First-principles data

compound	symmetry	experiment	method	result
A15 Zr3Au	-	a = 5.482 Å (A15)	PBE+D3	unit-cell edge length a 5.451 Å
NaCl-type LaN	-	a = 5.295 Å (NaCl type)	rVV10	unit-cell edge length a 5.344 Å
Hf2InC MAX phase	P63/mmc	a = 3.31 Å (powder, X-ray diffraction)	revTPSS	unit-cell edge length a 3.294 Å; cell parameter along the c axis 14.711 Å
Bi2Ge3O9	P63/m	a = 7.006, c = 9.786 Å (diffraction)	PBE	unit-cell edge length a 7.098 Å; cell parameter along the c axis 10.199 Å
RuIn3	P42/mnm	a = 6.995, c = 7.236 Å (powder X-ray diffraction)	r²SCAN0	unit-cell edge length a 6.973 Å; cell parameter along the c axis 7.236 Å
K2AgVS4	Fddd	a = 5.807, b = 12.939, c = 22.296 Å (diffraction, on the paper's own axes)	r2SCAN	unit-cell edge length a 5.802 Å; unit-cell parameter b 13.041 Å; cell parameter along the c axis 22.320 Å
orthorhombic K3SbS4	-	a = 10.712, b = 11.289, c = 7.705 Å (diffraction, on the paper's own axes)	BEEF-vdW	unit-cell edge length a 10.981 Å; unit-cell parameter b 11.575 Å; cell parameter along the c axis 7.869 Å
L12-ordered Fe3Pt	-	a = 3.75 Å (L1_2)	optB86b-vdW	unit-cell edge length a 3.707 Å
6H-Ba3ZnSb2O9	-	a = 5.857 Å (6-layer polytype, 295 K, powder X-ray diffraction)	PBE+D3	unit-cell edge length a 5.873 Å; cell parameter along the c axis 14.565 Å
KInSe2	C2/c	-	PBEsol	unit-cell edge length a 11.429 Å; unit-cell parameter b 11.441 Å; cell parameter along the c axis 15.652 Å; beta 100.04 deg
YbAl2	Fd-3m	a = 7.884 Å (powder XRD)	optB88-vdW	unit-cell edge length a 7.854 Å
perite PbBiO2Cl	-	a = 5.627, b = 12.425, c = 5.575 Å (diffraction, on the paper's own axes)	PBE0	unit-cell edge length a 5.646 Å; unit-cell parameter b 12.580 Å; cell parameter along the c axis 5.580 Å
Nb3Se5Cl7	P21/m	-	vdW-DF2	unit-cell edge length a 7.987 Å; unit-cell parameter b 13.104 Å; cell parameter along the c axis 8.266 Å; beta 106.31 deg
Ni3Ti-type HfPd3	-	a = 5.606, c = 9.211 Å (TiNi3 type)	OFR2	unit-cell edge length a 5.589 Å; cell parameter along the c axis 9.170 Å
cubic Laves phase LaAl2	-	a = 8.12 Å (Cu2Mg type (C15))	optB86b-vdW	unit-cell edge length a 8.099 Å
O'3-NaNiO2	C2/m	a = 5.319, b = 2.845, c = 5.583 Å (Rietveld refinement of powder X-ray and neutron diffraction, on the paper's own axes)	vdW-DF2	unit-cell edge length a 5.584 Å; unit-cell parameter b 2.911 Å; cell parameter along the c axis 5.673 Å; beta 111.90 deg